compound, space group, expt., method, atomic volume [Å³ per atom]
Cd₂MgTe₃, "Imm2, #44", -, hybrid DFT (HSE06), 34.8
PbZrSc, "P4/nmm, #129", -, DFT (r2SCAN), 24.4
AuAgS, "P2₁/m, #11", -, DFT (r2SCAN), 22.8
Zr₅O₂N, "C2/c, #15", -, DFT (r2SCAN), 15.0
Ti₄ON, "I4₁md, #109", -, DFT (r2SCAN), 12.2
SbTeCl, "P3m1, #156", -, DFT (r2SCAN), 32.6
Ni₆CaSi₄, "P6̄m2, #187", -, DFT (r2SCAN), 12.5
BiYTe₃, "R3m, #160", -, HSE06+D3, 32.0
(CH₉N₆)(C₂H₃O₂N₆), "P1̄, #2", "volume = 9.06 Å³/atom (200 K, diffraction)", HSE06+D3, 8.9
pyrite-type zinc diselenide, -, -, DFT (r2SCAN), 20.9
Sn₄Au₃Rb, "P4/mmm, #123", -, DFT (r2SCAN), 26.1
cation-ordered wurtzite WZn₃N₄, -, -, DFT (r2SCAN), 12.2
InSbTe₄, "C2/m, #12", -, vdW-DF-cx, 30.4
scheelite-type zirconium silicate, -, volume = 9.81 Å³/atom (diffraction), r2SCAN+rVV10, 9.8
Al₃YGe₃, "P6₃/mmc, #194", -, DFT (r2SCAN), 21.8
Al₄RhNi₃, "P4/mmm, #123", -, DFT (r2SCAN), 12.1